DFT results

Li2CN2 in I4/mmm by r2SCAN+rVV10 (remark: without LO-TO splitting) -> highest phonon wavenumber at q = 0 (without LO–TO splitting) 2060 1/cm; vs experiment: highest zone-centre phonon 2035 cm⁻¹ (powder, diffuse-reflectance FTIR)
Ni2BeZn2 in I4/mmm by r2SCAN meta-GGA -> mass density 7.82 g/cm3, decomposition energy ΔE_d (compound minus competing phases) 37 meV per atom, atomization energy per atom 3.49 eV atom⁻¹, DOS at the Fermi level 0.32 per eV per atom
rhombohedral GaInSe2 in R3m, gap: HSE06, wavelength: 821, thickness: 500 by r2SCAN with independent particles and HSE06's gap, where absorption reaches 1 per μm -> photon energy at which the absorption coefficient reaches 1 μm⁻¹ 1.59 eV
trigonal Ba3Ga3NbO14Si2 in P321 by DFT (PBEsol) -> mass density 5.09 g/cm3
orthorhombic CsTaTe3 in C2221 by r2SCAN+rVV10 -> hyperbolic bandwidth 0.01 eV, C*_ab 12, L* value 65, a* 0.00, CIE b* 12, fraction of incident solar radiation absorbed by a flat surface 66 %
monoclinic O3PbTe in P21/c by r2SCAN, of the electrons alone, at long wavelengths -> index of refraction 2.131, double refraction 0.133; vs experiment: O3PbTe (plumbotellurite, α, orthorhombic): refractive index 2.23 (at 589 nm)
tetragonal GaGeMg in P4/nmm by r2SCAN meta-GGA -> total magnetic moment per atom 0.00 μB per atom
Cs2CaGeBr6 in P63mc by r2SCAN+rVV10 -> computed direct gap E_g^dir 3.78 eV
cubic PS4Tl3 in I-43m by a calculation of effective masses (r2SCAN on HSE06's structure, without spin-orbit coupling) -> effective hole mass m_h* along the direction of smallest mass 1.98 m0, effective hole mass m_h* along the direction of largest mass 1.98 m0, VB1–VB2 splitting at the VBM 0.08 eV, smallest splitting between the lowest and next conduction bands near the conduction band minimum 0.00 eV, smallest separation ΔE_min to the next band for near-edge hole states 0.00 eV, magnitude of the exchange splitting of the conduction band edge 0.00 eV
L21 InPd2Y by DFT (PBEsol) -> atomic volume 18.7 Å3/atom
monoclinic GeLi4O6Ti in C2/m by r2SCAN meta-GGA -> atomic volume 8.6 Å3/atom
orthorhombic CaS4Sn3 in Cmc21 by r2SCAN+rVV10 -> computed bandgap 0.97 eV